Computed values

CuCr5Se8 in F-43m, -2.4% (001) biaxial strain
functional: DFT-r2SCAN
theoretical density: 5.608 g/cc
⟨dNN⟩: 2.433 Å
min. Cr–1NN distance: 2.424 Å
longest Cr bond length in the first coordination shell: 2.555 Å
lattice strain Δd/d0 of the (001) planes: 3.015 %

L12 FePt3 in Pm-3m, at 7.5 gigapascals
functional: DFT-PBEsol
remark: not the ground state
density of states within about 0.2 eV of the Fermi energy: 1.185 states/eV per atom
avg. Fermi velocity vF: 3.110 10⁵ m/s
spin polarization near the Fermi level: -41.20 %
largest local magnetic moment (spin contribution): 3.117 Bohr magnetons
measured: FePt3 (Cu3Au type, Pm-3m) at ambient pressure: ordered moment = 3.3 μB (for Fe, atomically ordered, neutron diffraction)

KAgO2 in Pmmm, -1% (001) biaxial strain
functional: SCAN
directional harmonic mean hole mass ⟨1/mh*⟩⁻¹: 1.676 m_e
strain energy per atom: 1.810 meV/atom
mean in-plane stress (negative in compression): -1.388 GPa

Ti4GaSn in P-6m2, -0.5% biaxial strain in the (0001) plane
functional: MS-PBEl
density of states within about 0.2 eV of the Fermi energy: 0.923 states/eV per atom
strain energy per atom: 0.947 meV/atom
mean in-plane stress (negative in compression): -1.737 GPa

Cr3As in Pm-3n
functional: SOGGA
density of states within about 0.2 eV of the Fermi energy: 0.779 states/eV per atom

Fe4As3PSe4 in P-1, P-1 order with 40% unlike pairs
functional: SCAN+rVV10
calculated electronic band gap: 0.61 eV

BeAs2 in P2_1/c, at 5 gigapascals
functional: DFT-HSE06
electron effective mass: 0.45 m_e

Be2SnGePAs3 in P1
functional: PET-OMAD-S (machine-learned potential)
average volume per atom: 20.1 A^3/atom

Mg5Mn2Se3Te4 in R3m
functional: PET-OMat-S+D3(BJ) (machine-learned potential)
ΔHf: -0.75 eV per atom

lead(II) titanate in R3m, fixed PbHfO3 cell
functional: DSH
calculated electronic band gap: 4.50 eV

MnRhCoAl in P-42m
functional: DFT-PBEsol
relative energy E_rel (reference: F-43m ordering): 24.80 meV/atom
ν_VRH: 0.290
polycrystalline longitudinal elastic wave velocity vl: 6.469 km/s
transverse acoustic velocity vT in polycrystalline form: 3.520 km/s
elastic Debye temperature θD: 506.7 K

HfZr3STe7 in P3m1
functional: rev-vdW-DF2
average volume per atom: 28.9 A^3/atom

AgGa5 in I4/mcm
functional: PET-OMat-S (machine-learned potential)
ΔHf: 0.03 eV per atom

Cs2TeO2F4 in I4/mmm
functional: SevenNet-l3i5 (machine-learned potential)
remark: without LO-TO splitting
highest optical phonon frequency at Γ: 789 1/cm

YRu3AlSn in P6_3/mmc, +1.2% (0001) biaxial strain
functional: DFT-r2SCAN
calculated electronic band gap: 0.00 eV

SbAl4PAs4 in Imm2, at 6 gigapascals
functional: DFT-r2SCAN
average volume per atom: 22.5 A^3/atom

CsCd4Bi3 in P4/mmm
functional: TPSS
spectral reflectance at 589 nm: 52.59 %
real refractive index (589 nm): 3.843
589 nm extinction coefficient: 2.995
real refractive index (193 nm): 0.533
193 nm extinction coefficient: 1.597

4H-SnS2 in P63mc, -2% uniaxial strain along [11-20]
functional: DD-r2SCANH
calculated electronic band gap: 2.43 eV
measured: unstrained SnS2 (4-layer polytype, P63mc): band gap = 2.22 eV (optical absorption)

LaBiO3 in C2/m
functional: DFT-PBEsol
remark: without LO-TO splitting
highest optical phonon frequency at Γ: 503 1/cm

Al2Te3 in Imm2
functional: DFT-r2SCAN
directional harmonic mean hole mass ⟨1/mh*⟩⁻¹: 0.707 m_e

In5P2As2Sb in C2
functional: MACE-MPA-0 (machine-learned potential)
bulk modulus B: 55 GPa

SrAu3Pb in P4/nmm, fixed SrAu3Ge cell
functional: r2SCAN+rVV10+SOC
density of states within about 0.2 eV of the Fermi energy: 0.413 states/eV per atom

orthorhombic silicon(IV) selenide, -3% (001) biaxial strain
functional: r2SCAN+D3(BJ)
strain energy per atom: 5.094 meV/atom
mean in-plane stress (negative in compression): -1.031 GPa

MnFe8Ni3 in Pmmm
functional: MS1
density of states within about 0.4 eV of the Fermi energy: 0.675 states/eV per atom
spin polarization near the Fermi level: -43.07 %
largest local magnetic moment (spin contribution): 3.437 Bohr magnetons

ScCu2O4 in I4_1/a, fixed GdCu2O4 cell
functional: MACE-MPA-0 (machine-learned potential)
polycrystalline shear modulus in the Voigt-Reuss-Hill approximation: 29.20 GPa
Hill-averaged Young's modulus: 79.14 GPa
second-order elastic constant C11: 157.7 GPa
second-order elastic constant C12: 68.13 GPa
second-order elastic constant C13: 52.48 GPa
second-order elastic constant C33: 159.3 GPa

zirconium monogermanide in P6_3/mmc
functional: DFT-r2SCAN
ΔHf: -0.68 eV per atom

Pt5NiAu4 in P4/mmm
functional: PET-OMat-S (machine-learned potential)
average volume per atom: 16.0 A^3/atom

Rh5Pd2Zn in I4/mmm
functional: MACE-MPA-0 (machine-learned potential)
polycrystalline shear modulus in the Voigt-Reuss-Hill approximation: 85.27 GPa
Hill-averaged Young's modulus: 223.9 GPa
second-order elastic constant C11: 268.1 GPa
second-order elastic constant C12: 163.4 GPa
second-order elastic constant C13: 164.0 GPa
second-order elastic constant C33: 275.9 GPa

TaPt2S3Se3 in Cm, +3.6% biaxial strain in the (100) plane, other dimensions held
functional: r2SCAN+D3(BJ)
density of states within about 0.2 eV of the Fermi energy: 0.508 states/eV per atom
strain energy per atom: 20.80 meV/atom
mean in-plane stress (negative in compression): 4.146 GPa

C3H5NTe2 in P-1, at 2 GPa
functional: r2SCAN+D3(BJ)
remark: doubtful
electron effective mass: 0.96 m_e

WMoSSe3 in Pm, ε_[010] = -0.8%, uniaxial
functional: PBE0@PBE
calculated lowest direct band-gap energy E_dir: 2.389 eV

InAlS3 in Pm-3m
functional: DFT-HSE06
calculated electronic band gap: 0.00 eV